CdIn2GeN4 (space group I-42m) was studied in QSGW, where its QSGW direct band gap equals 1.83 eV.
Within QSGW, Ca$_{3}$Cd$_{2}$O$_{5}$ (calcium cadmium oxide) (space group No. 12) is found to have a QSGW direct band gap of 5.67 eV.
As measured, PbO (P4/nmm) has a smallest direct gap of 2.84 eV (300 K, optical absorption). Within QSGW, tetragonal plumbous oxide is found to have a QSGW direct band gap of 4.42 eV.
In experiments on BaCuFTe (P4/nmm), the band gap is 2.3 eV. BaCuFTe (space group No. 129) was studied in QSGW, where its QSGW direct band gap equals 2.58 eV.
As measured, GeAs (C2/m) has a band gap of 0.8 eV (monoclinic layered, single crystal, 77 K, scanning tunnelling spectroscopy). Within QSGW, monoclinic germanium monoarsenide is found to have a QSGW direct band gap of 1.36 eV.
Within QSGW, BiGaS$_{3}$ (bismuth gallium sulfide) (space group No. 6) is found to have a QSGW direct band gap of 3.34 eV.
Within QSGW, LiMg$_{2}$InO$_{4}$ (lithium magnesium indium oxide) (space group No. 139) is found to have a QSGW direct band gap of 7.28 eV.
Within QSGW, NH4RbCd2F6 (space group Pmn21) is found to have a QSGW direct band gap of 9.12 eV.
Within QSGW, ordered AlSb$_{0.5}$As$_{0.5}$ (space group No. 160) is found to have a QSGW direct band gap of 1.71 eV.
Experiment gives ZnGeAs2 (I-42d) a band gap of 1.16 eV (thermal gap, extrapolated to 0 K, conductivity). chalcopyrite ZnGeAs2 (space group I-42d) was studied in QSGW, where its QSGW direct band gap equals 1.29 eV.
Within QSGW, Ba$_{2}$AuBi intermetallic (space group No. 225) is found to have a QSGW direct band gap of 1.41 eV.